Simulation summary

In the lab, ZnS (F-43m) shows an electronic permittivity of 5.13. At the DFT-r2SCAN level, sphalerite (zinc sulfide) shows a temperature derivative of the energy gap at 300 K of -0.54 meV/K, a zero-point renormalization of the band gap of -128 meV, a total bandgap shift (zero-point + thermal) at 300 K of -232 meV, a change in band gap from 0 to 300 K of -104 meV and an average high-frequency dielectric constant ε$_∞$ of 5.40.

At the DFT-r2SCAN level, CdGaON [Pca2$_1$] shows a fixed-lattice el-ph contribution to dE_g/dT at 300 K of -0.31 meV/K, an explicit (electron-phonon) part of the zero-point shift of E$_g$ of -157 meV and an electron-phonon renormalization of the band gap at 300 K (fixed lattice) of -212 meV.

According to DFT-r2SCAN, ordered ZnTe$_{0.5}$Se$_{0.5}$ [P$\bar{4}$m2] has a temperature derivative of the energy gap at 300 K of -0.39 meV/K, a zero-point renormalization of the band gap of -56 meV, a total bandgap shift (zero-point + thermal) at 300 K of -141 meV, a change in band gap from 0 to 300 K of -85 meV and an average high-frequency dielectric constant ε$_∞$ of 7.20.

According to DFT-r2SCAN, stannite Cu$_2$ZnSiTe$_4$ [I$\bar{4}$2m] has a fixed-lattice el-ph contribution to dE_g/dT at 300 K of -0.13 meV/K, an explicit (electron-phonon) part of the zero-point shift of E$_g$ of -21 meV and an electron-phonon renormalization of the band gap at 300 K (fixed lattice) of -50 meV.

At the DFT-r2SCAN level, YOF [P21/c] shows a fixed-lattice el-ph contribution to dE_g/dT at 300 K of -1.02 meV/K, an explicit (electron-phonon) part of the zero-point shift of E$_g$ of -571 meV and an electron-phonon renormalization of the band gap at 300 K (fixed lattice) of -740 meV.

According to DFT-r2SCAN, TlDyP$_2$Se$_6$ [P2$_1$] (remark: 4f levels left out) has a fixed-lattice el-ph contribution to dE_g/dT at 300 K of -0.72 meV/K, an explicit (electron-phonon) part of the zero-point shift of E$_g$ of -107 meV and an electron-phonon renormalization of the band gap at 300 K (fixed lattice) of -270 meV.

At the DFT-r2SCAN level, barium ditelluride [I4/mcm] shows a fixed-lattice el-ph contribution to dE_g/dT at 300 K of -0.35 meV/K, an explicit (electron-phonon) part of the zero-point shift of E$_g$ of -57 meV and an electron-phonon renormalization of the band gap at 300 K (fixed lattice) of -132 meV.

According to DFT-r2SCAN, BaYCuS$_3$ [Cmcm] has a temperature derivative of the energy gap at 300 K of -0.27 meV/K, a zero-point renormalization of the band gap of -111 meV, a total bandgap shift (zero-point + thermal) at 300 K of -159 meV, a change in band gap from 0 to 300 K of -48 meV and an average high-frequency dielectric constant ε$_∞$ of 6.00.

At the DFT-r2SCAN level, ordered Mg$_{0.25}$Zn$_{0.75}$S [I$\bar{4}$2m] shows a fixed-lattice el-ph contribution to dE_g/dT at 300 K of -0.51 meV/K, an explicit (electron-phonon) part of the zero-point shift of E$_g$ of -127 meV and an electron-phonon renormalization of the band gap at 300 K (fixed lattice) of -226 meV.

At the DFT-r2SCAN level, Mg6TiO8 [Fm-3m] shows a thermal expansion contribution to the band gap temperature coefficient at 300 K of -0.03 meV/K, an implicit (lattice dilation) part of the zero-point bandgap correction of -8 meV and a lattice-expansion term of the band-gap renormalisation at 300 K of -12 meV.

At the DFT-r2SCAN level, MgInF$_5$ [C2/c] shows a temperature derivative of the energy gap at 300 K of -2.07 meV/K, a zero-point renormalization of the band gap of -890 meV, a total bandgap shift (zero-point + thermal) at 300 K of -1246 meV, a change in band gap from 0 to 300 K of -356 meV and an average high-frequency dielectric constant ε$_∞$ of 2.10.

At the DFT-r2SCAN level, Sc$_6$WO$_{12}$ [R$\bar{3}$] shows a thermal expansion contribution to the band gap temperature coefficient at 300 K of -0.01 meV/K, an implicit (lattice dilation) part of the zero-point bandgap correction of -4 meV and a lattice-expansion term of the band-gap renormalisation at 300 K of -5 meV.